DFT results

Task: estimate the r²SCAN+rVV10 result for Ga2O3 (space group C2/m).
Answer: formation enthalpy -2.07 eV atom⁻¹
When Ga2O3 (β, C2/m) is measured, the formation enthalpy is -260.3 kcal/mol, or -2.258 eV/atom (298 K).

Q: What does r2SCAN give for Sc2Ni2In (space group P4/mbm)?
A: The cell volume per atom is 16.9 Å3/atom.

Q: What does r²SCAN+rVV10 give for the (011̄) face of PbBa₂Ge₂O₇ (space group P1̄) (remark: perhaps lowered by a distortion)?
A: The surface energy σ is 0.55 J/m².

Q: What does r2SCAN give for La2Pd6Si (space group Immm)?
A: The cell volume per atom is 18.8 Å3/atom.

Task: estimate the PBEsol result for PtNi₃N (space group Pm3̄m).
Answer: G 75 GPa and elastic modulus 205 GPa

Q: What does r²SCAN+rVV10 give for Sn₈In₃Rh₉Rb₃ (space group P6̄m2)?
A: The formation enthalpy is -0.40 eV atom⁻¹.

Task: estimate the r2SCAN result for Hf2W2AlC3 (space group P63/mmc).
Answer: bulk modulus B_0 240 GPa

Task: estimate the PBEsol result for La (space group Fm-3m).
Answer: crystal density 6.69 g/cc, formation energy with respect to competing phases 58 meV atom⁻¹ and density of states at the Fermi level 1.70 per eV per atom
Measurements on La (P63/mmc) find a density of 6.2 g/cm³ (293 K).

Q: What does r2SCAN give for interstitial H in ordered CoSn₀.₅Ge₀.₅ (space group P2₁/c) (remark: in a cell of 16 atoms)?
A: The lattice volume expansion due to a single hydrogen interstitial is 0.7 Å³.

Task: estimate the r2SCAN result for the (100) face of PtMgCl₄ (space group Cmmm) (remark: perhaps lowered by a distortion).
Answer: surface energy σ 0.05 J/m²

Task: estimate the r²SCAN+rVV10 result for SnAl₂CdN₄ (space group Pc).
Answer: cell volume per atom 12.6 Å3/atom

Task: estimate the the study of a defect in HSE06 (on r²SCAN+rVV10's structures) result for substitutional Cd on the Ag site in Ta₄Ag₂O₁₁ (space group R3̄c).
Answer: dopant donor level below the CBM (HSE06) 0.40 eV, HSE06 defect acceptor level above the VBM 3.86 eV and deepest defect energy level above the VBM or below the CBM, whichever is closer (DFT-HSE06) 0.40 eV

Q: What does r2SCAN give for SnF₂ (space group I4mm)?
A: The cell volume per atom is 18.9 Å3/atom.
Experiment gives SnF2 (P212121) a volume of 18.11 Å³/atom (diffraction).

Q: What does LDA give for Cu₂Te (space group P3̄m1)?
A: The formation enthalpy is 0.01 eV atom⁻¹.
As measured, Cu2Te (phase not stated) has a formation enthalpy of -10 kcal/mol (298 K).

Task: estimate the r2SCAN result for the (201) surface of CaY3CuAu3Si4 (space group C2/m).
Answer: surface energy σ 1.20 J/m²

Q: What does r²SCAN+rVV10 give for CrTlTe₂ (space group R3̄m)?
A: The bulk modulus B_0 is 43 GPa.

Task: estimate the r²SCAN+rVV10 result for As₄S₄ (space group C2/c).
Answer: net magnetization 0.00 μ_B/atom

Task: estimate the r2SCAN result for the (111) face of ThNdCN (space group P4/nmm).
Answer: electron work function 2.34 eV

Task: estimate the r²SCAN+rVV10 result for ordered Zr₀.₅Ti₀.₅Ge (space group Pmn2₁).
Answer: mean energy for a set of vacant lattice sites 1.93 eV

Q: What does PBEsol give for Ba2La2GeS3 (space group Pmma)?
A: The formation enthalpy is -1.79 eV atom⁻¹.

Q: What does r²SCAN+U give for the (001) face of Bi₂BaO₄ (space group C2/m)?
A: The valence band maximum below the vacuum level is 5.08 eV.

Task: estimate the vdW-DF-cx result for PbSe (space group Cmcm).
Answer: formation enthalpy -0.51 eV atom⁻¹
Measurements on PbSe (cubic, Fm-3m) find a formation enthalpy of -100 kJ/mol (298 K).

Q: What does r2SCAN give for G-phase Pd₁₆Zr₆Si₇?
A: The crystal density is 9.03 g/cc, the formation energy with respect to competing phases is 49 meV atom⁻¹, the cohesive energy is 5.40 eV atom⁻¹ and the density of states at the Fermi level is 0.45 per eV per atom.

Q: What does r2SCAN give for RHO-type zeolite SiO₂?
A: The cell volume per atom is 23.0 Å3/atom.
Experimentally, SiO2 (P3221) has a volume of 12.58 Å³/atom (298 K, diffraction).

Task: estimate the r²SCAN+rVV10 result for the (301) face of TaCsN₂ (space group I4̄2d).
Answer: surface energy σ 1.79 J/m²

Task: estimate the r2SCAN result for Zr₂O₃S (space group P2₁).
Answer: cell volume per atom 14.4 Å3/atom

Q: What does r²SCAN+U give for Zn6Ni23FeO30 (space group Cm)?
A: The formation enthalpy is -1.31 eV atom⁻¹.

Q: What does r²SCAN+rVV10 give for BeAuF7 (space group P3)?
A: The G is 9 GPa and the elastic modulus is 24 GPa.

Q: What does r2SCAN give for WHf₁₅Sc₁₆N₃₂ (space group R3̄m)?
A: The G is 183 GPa and the elastic modulus is 441 GPa.

Q: What does r2SCAN give for Cu₃Os₅Er₈ (space group Pm3̄m)?
A: The cell volume per atom is 19.1 Å3/atom.

Task: estimate the r2SCAN result for Ga₉In₈Cu₁₈GdO₃₆ (space group P3̄m1).
Answer: formation enthalpy -1.41 eV atom⁻¹

Task: estimate the r2SCAN result for GeO₂ (space group I4/m).
Answer: cell volume per atom 11.3 Å3/atom
As measured, GeO2 (P42/mnm) has a volume of 9.26 Å³/atom (diffraction).